DFT results

| Formula | Space group | System | Method | Remark | Result | measured |
|---|---|---|---|---|---|---|
| B1 potassium fluoride | - | - | PBE0@PBE | - | calculated band gap 8.84 eV | band gap = 11.0 eV (rock-salt, approximate) |
| PtGe (platinum monogermanide) | - | (010) surface slab, roughly 7 Å in thickness, outermost Pt sites occupied by Pd | WC | - | work function 4.63 eV | - |
| H4AsF | P63mc | selenium incorporated on the fluorine sublattice (Se_F), 1 in every 6 substituted | PBE | - | substitution energy 4.47 eV | - |
| Ba2CuWO6 | I4/m | - | vdW-DF-cx | doubtful: it relaxed to a cell whose proportions differ from the given one's by over 8% | formation energy -2.62 eV per atom | - |
| ordered HfSe1.5S0.5 | P-3m1 | - | MACE-MPA-0+D3(BJ) (machine-learned potential) | - | bulk modulus 38 GPa | - |
| ordered Ba0.5Sr0.5O2 | Pmn21 | - | r²SCAN | - | calculated smallest direct gap 3.265 eV | - |
| zincblende cadmium monosulfide | F-43m | (110)-oriented surface, 8.4 Å thick | rSCAN | - | electron affinity 4.31 eV | CdS (P63mc): electron affinity = 4.8 eV (single crystal, photoemission) |
| monoclinic hafnium(IV) oxide | P21/c | - | PET-OMat-S (machine-learned potential) | - | volume 11.7 Å³ per atom | volume = 11.53 Å³/atom (diffraction) |
| ScNi6C2TeS | Pm | - | PET-OMat-S (machine-learned potential) | - | shear modulus (Hill average) 22.91 GPa; Young's modulus (Hill average) 61.62 GPa; highest zone-centre vibration of the computed cell 724.4 cm⁻¹ | - |
| Ga5InAs6 | P3m1 | neutral Li interstitial, 36-atom cell, from the pure elements | PBEsol | doubtful | formation energy -0.03 eV | - |
| L12 TiPd3 | - | (111)-oriented surface, 8.9 Å thick | PBEsol | - | density of states within about 0.2 eV of the Fermi level 0.463 states/eV per atom | - |
| rock-salt ScP | Fm-3m | (001) surface, 15.9 Å film | PBE | - | mean distance to the nearest neighbour 2.628 Å; distance between the film's outermost nuclei 13.44 Å; shortest distance between two atoms 2.571 Å | - |
| CSi5 | Amm2 | - | PBE | - | density of states within about 0.4 eV of the Fermi level 0.102 states/eV per atom; highest zone-centre vibration of the computed cell 719.6 cm⁻¹ | - |
| ordered In0.6Ga0.2Al0.2Sb | R3m | (11-20)-oriented surface, 4.5 Å thick | r²SCAN | - | electron affinity 3.71 eV | - |
| ordered In0.25Ga0.75As | P-4m2 | neutral gallium-on-arsenic antisite (Ga_As) (next to 2 Ga and 2 In), periodic cell with 32 atoms | LDA | - | mean outward shift of the defect site's first shell of neighbours -0.009 Å; largest shift of a host atom 0.076 Å | - |
| SnGeO4 | P-421m | (100) surface, 6.9 Å film | PBEsol | - | ionization potential 8.03 eV | - |
| ordered Zr0.75Ti0.25Se2 | Pmm2 | - | r²SCAN | doubtful: it includes the strain energy of another functional's geometry | formation energy -1.37 eV per atom | - |
| HfVS4 | P2/m | - | PBE+D3(BJ) | - | density of states within about 0.4 eV of the Fermi level 0.479 states/eV per atom; spin polarisation near the Fermi level 70.22 %; largest spin moment on one atom 1.033 μB | - |
| Ag2Cu2Al | I4mm | neutral silver monovacancy (V_Ag) (next to 8 Ag and 5 Cu), periodic cell with 25 atoms | PBEsol | - | density of states within about 0.4 eV of the Fermi level 0.277 states/eV per atom | - |
| Hf2TiC3 | P-3m1 | (10-10) surface, 5.5 Å film | r²SCAN | - | mean distance to the nearest neighbour 2.069 Å; distance between the film's outermost nuclei 4.162 Å; shortest distance between two atoms 1.984 Å | - |
| ThCr2Si2-type BaPd2As2 | I4/mmm | (100)-oriented surface, 4.5 Å thick | PBE | - | density of states within about 0.2 eV of the Fermi level 0.546 states/eV per atom | - |
| MgBi2O6 | P42/mnm | - | r2SCAN0 | - | calculated smallest direct gap 2.086 eV | optical gap = 1.8 eV (at an unstated temperature, on a degenerate n-type polycrystal) |
| TiGe2O6 | C2 | (001)-oriented surface, 17.6 Å thick | r2SCAN+rVV10 | doubtful: it includes the strain energy of another functional's geometry | surface energy 0.56 J/m² | - |
| YScInN3 | Imm2 | (010) surface, 4.7 Å film | HSE03 | - | calculated band gap 2.21 eV | - |
| WN (tungsten mononitride) | P63/mmc | (10-10)-oriented surface, 7.3 Å thick | PBE | - | density of states within about 0.2 eV of the Fermi level 0.445 states/eV per atom | - |
| graphite (carbon) | P63/mmc | nanosheet, thickness of 2 layers | non-SCC DFTB+LJ (tight binding) | - | calculated band gap 0.00 eV | C (P63/mmc): band gap = 0.0 eV (film, 1 layer, electrical transport in field-effect transistors) |
| ordered Hg0.5Zn0.5S | R3m | (11-20)-oriented surface, 5.9 Å thick | HSE06@PBE | - | electron affinity 4.02 eV | - |
| Ga6N5P | Cm | C substituting for N (site 3 of 5), 1 in 10 | PBEsol | doubtful | substitution energy 2.15 eV | - |
| LiNbO2 | P63/mmc | (11-20) surface, 5.7 Å film | r²SCAN | - | ionization potential 2.78 eV | - |
| MnP-type chromium(III) phosphide | Pnma | (100)-oriented surface, 8.0 Å thick | r²SCAN | doubtful: it includes the strain energy of another functional's geometry | surface energy 2.38 J/m² | - |
| CoNiSi4 | R-3m | neutral cobalt-on-silicon antisite (Co_Si) (4-fold site), periodic cell with 24 atoms | PBEsol | - | density of states within about 0.4 eV of the Fermi level 0.388 states/eV per atom; spin polarisation near the Fermi level -11.35 %; net spin moment of the cell 1.808 μB; largest spin moment on one atom 1.236 μB | - |
| HfWO4 | Cmmm | (010)-oriented surface, 10.4 Å thick | PBEsol | - | mean distance to the nearest neighbour 1.984 Å; distance between the film's outermost nuclei 9.486 Å; shortest distance between two atoms 1.907 Å | - |